DFT results

According to GFN1-xTB (tight binding), InB4P5 in Cm, #8 has an average volume per atom of 14 Å³/atom.
According to PBE, a two-dimensional crystal of Bi2Sb4Te9 has an electron affinity χ of 4.3 eV.
At the r2SCAN level, Mn3Ru3In2C2 in P4mm shows a calculated Eg of 0.0 eV.
At the PBEsol0 level, B20 cobalt monosilicide in P213, #198 (-1% biaxial strain in the (001) plane) shows a calculated Eg of 0.8 eV.
According to r2SCAN, PbSnPBi in R3m, #160 (remark: doubtful: it includes the strain energy of another functional's geometry) has a formation energy per atom of 0.2 eV/atom.
According to PBEsol, cubic perovskite barium titanate (+0.75% shear strain between [001] and [110]) has a strain energy Es of 0.268 meV atom⁻¹ and a tangential stress of 0.955 GPa.
According to PBEsol, beta-lithium orthovanadate has a calculated lowest direct bandgap of 3.957 eV. As measured, Li3VO4 (Pmn21) has an optical gap of 3.87 eV (single crystal, UV-visible transmission edge).
At the PBEsol level, Zr2Ti3N5 in I4/mmm, #139 shows a density of states within about 0.2 eV of the Fermi energy of 0.415 states/eV per atom.
At the PBE+rVV10L level, CdSrHg2 in Fm-3m, #225 shows a calculated Eg of 0.0 eV.
At the PBEsol level, MnZn3 in Pm-3m, #221 (remark: not the ground state) shows an average volume per atom of 13 Å³/atom. In experiments on it, the volume is 14.38 Å³/atom (diffraction).
At the PBE level, Cd2HfZrO6 in R3, #146 shows a lattice parameter along the a axis of 5.640 Å, a cell length c of 14.84 Å, a crystal density of 7.194 g/cc and a mean nearest-neighbour (NN) spacing of 2.124 Å.
At the PBE+U level, ScBiFe2O6 in R3, #146 shows an average volume per atom of 12 Å³/atom.
According to rev-vdW-DF2, ZrWCB in R3m, #160 (+1.5% shear strain between [0001] and [1-100]) has a density of states within about 0.2 eV of the Fermi energy of 0.391 states/eV per atom, a mean Fermi speed of 4.610 10⁵ m/s, a strain energy Es of 1.802 meV atom⁻¹ and a tangential stress of 3.210 GPa.
At the RPBE level, Ti2SnO6 in C222, #21 shows a calculated Eg of 3.4 eV.
According to PBE, NaFeAs in P4/nmm (-3% biaxial strain in the (001) plane) (remark: doubtful) has a density of states within about 0.2 eV of the Fermi energy of 0.592 states/eV per atom.
At the PBE level, NaLiNb2O6 in R3, #146 (+1.5% biaxial strain in the (0001) plane, other dimensions held) shows a strain energy Es of 2.773 meV atom⁻¹ and a half-trace of the in-plane stress tensor (compression negative) of 2.831 GPa.
At the PBE level, AuAg2Sn in Fm-3m, #225 (on the lattice of LiAg2Sn) shows a density of states within about 0.2 eV of the Fermi energy of 0.273 states/eV per atom and a mean Fermi speed of 11.40 10⁵ m/s.
According to r2SCAN+D3(BJ), SnGe3O8 in Cmmm, #65 (-1.5% uniaxial strain along [001]) has a calculated Eg of 2.1 eV.
According to PET-OMat-S (machine-learned potential), antifluorite magnesium stannide has an average volume per atom of 26 Å³/atom. In the lab, it shows a volume of 25.73 Å³/atom (diffraction).
At the PBE level, Ca2ZrPbO6 in P4/mmm, #123 shows an average electron effective mass of 0.33 mₑ.
At the PBEsol+D3(BJ) level, Zn4SSe2Te in P3m1, #156 (+1.6% biaxial strain in the (0001) plane) shows an average volume per atom of 23 Å³/atom.
According to PBEsol, strontium titanate in Amm2, #38 has a formation energy per atom of -3.2 eV/atom. In experiments on SrTiO3 (perovskite, Pm-3m), the formation enthalpy is -397 kcal/mol (298 K).
At the PET-OMat-S (machine-learned potential) level, RuWO5 in I4mm, #107 (+0.75% shear strain between [100] and [001]) shows a strain energy Es of 0.080 meV atom⁻¹ and a tangential stress of 0.156 GPa.
At the PBE level, Cd8SSe4Te3 in P3m1, #156 (-1% biaxial strain in the (0001) plane) shows a strain energy Es of 1.720 meV atom⁻¹ and a half-trace of the in-plane stress tensor (compression negative) of -0.726 GPa.